First-principles data

DFT (PBEsol) run on AlNi2In in P4/mmm, tetragonal finished: atomic volume = 13.3 Å³ per atom
r2SCAN meta-GGA run on CrLaO4 in C2/c, monoclinic, lattice parameters set to LaMoO4 values finished: net spin moment = 0.17 μ_B/atom
MS0 run on SbCl5 in P63/mmc, hexagonal (remark: doubtful) finished: directional harmonic mean hole mass ⟨1/m_h*⟩⁻¹ = 4.860 mₑ
SevenNet-l3i5 (machine-learned potential) run on W5Al2C3 in R-3m finished: bulk modulus B = 244 GPa
r2SCAN meta-GGA run on GaCu2AuS4 in Fmm2, orthorhombic finished: DOS within ~0.4 eV of E_F = 0.582 states/eV per atom
PBEsol+DMFT run on CsCoS2 in R3m finished: largest long-lived d-shell local moment in the paramagnetic state = 0.050 μ_B, largest instantaneous d-shell magnetic moment = 1.287 μ_B
WC run on Ti2TaMn in I4/mmm (remark: doubtful: it includes the strain energy of another functional's geometry) finished: E_f = -0.11 eV/atom
rVV10 run on Sc3InSTe5 in Cm, monoclinic (remark: without LO-TO splitting) finished: highest Γ-point phonon frequency = 303 1/cm
DFT (PBEsol) run on AlPTe2Se2 in P1 finished: isotropic shear modulus μ (Hill approximation) = 12.16 GPa, aggregate Young's modulus Y (VRH) = 30.60 GPa, Hill-averaged Poisson ratio = 0.258, isotropic aggregate V_P = 2.843 km s⁻¹, polycrystalline shear wave velocity = 1.624 km s⁻¹
r2SCAN meta-GGA run on K2O in Pnma, orthorhombic finished: atomic volume = 19.8 Å³ per atom; vs observed: K2O (Fm-3m): volume 22.22 Å³/atom (diffraction)
HSE06+D3 run on Li4H16As3PC4O12 in P1, triclinic finished: atomic volume = 10.2 Å³ per atom
HSE06 hybrid DFT run on Sn2AuNi3Sb in Cm, monoclinic, (001) plane strained biaxially by +2% finished: calculated band-gap energy = 0.00 eV